First-principles data

| formula | space group | case | method | result | expt. |
|---|---|---|---|---|---|
| C3H6N2S | P21/c, No. 14 | under 1 GPa | rVV10 | volume 8.8 Å^3/atom | C3H6N2S (P21/c) at ambient pressure: volume 9.55 Å³/atom (120 K, diffraction) |
| Ag8In3 intermetallic | C2/m, No. 12 | - | MACE-MPA-0 (machine-learned potential) | VRH shear modulus G 19.42 GPa; Hill-averaged Young's modulus 53.45 GPa; ν_VRH 0.377; polycrystalline longitudinal sound velocity 3.205 km s⁻¹; transverse elastic wave velocity in the polycrystal 1.427 km s⁻¹; elastic-constant Debye temperature TD 179.3 K | - |